PBEsol ΔSCF, scaled to measurement run on SrMg₂Al₂N₄ (P4/m, no. 83) finished: estimated energy of Ce³⁺'s lowest 4f-5d absorption = 2.29 eV
r²SCAN run on La₂Pt₈As (Amm2, no. 38) finished: calculated band gap = 0.0 eV
r²SCAN run on X2-Sc₂SiO₅(101̄) finished: surface energy = 1.0 J/m2
r²SCAN run on Ti3Ir4Al (I4/mmm) finished: magnetic moment = 0.0 μB/atom
r²SCAN run on chromatite (CaCrO₄) finished: mean surface energy of the equilibrium shape = 0.45 J/m², share of the equilibrium shape on its main form of face = 67 %, flatness of the equilibrium shape = 1, elongation of the equilibrium shape = 1.76, sphericity of the equilibrium shape = 0.83, formation energy of a 5 nm particle = -2.474 eV per atom
r²SCAN run on Au2Al3Ge (R3m) finished: formation energy = -0.3 eV/atom
r²SCAN run on Ti₃Re₂AlB₄(101̄8) (P6₃/mmc, no. 194) finished: work function = 4.3 eV
r2SCAN+rVV10 run on Cs2Ag3Cu3Ge8Si6S24 (P2) finished: volume = 22 Å³/atom
GGA-PBEsol run on Zr₃PS₄ (R3̄m, no. 166) finished: formation energy = -1.5 eV/atom
r2SCAN+rVV10 run on CsPaAs₂ (R3̄m, no. 166) finished: bulk modulus = 44 GPa
r²SCAN run on Sc3Ni (Cmcm) (remark: the magnetic order is undecided) finished: largest atomic moment = 0.19 μB, magnetisation = 0.14 T, size of the spin polarisation at Fermi level = 29 %, lead of parallel spins over the best other order = 2 meV per magnetic atom
r2SCAN+rVV10 run on TaTe₄S₂ (P1, no. 1) finished: volume = 30 Å³/atom
r²SCAN run on CaThN₂ (I4₁/amd, no. 141) finished: density = 7.44 g/cm³, energy above competing phases = -172 meV/atom, cohesive energy = 6.04 eV/atom
r²SCAN run on WRe2N (P-6m2) finished: magnetic moment = 0.0 μB/atom
r²SCAN run on GdAlO₃(001) (Pnma, no. 62) (remark: perhaps lowered by a distortion) finished: surface energy = 0.9 J/m2
r²SCAN run on Au₂HfAl (Fm3̄m, no. 225) finished: shear modulus = 23 GPa, Young's modulus = 66 GPa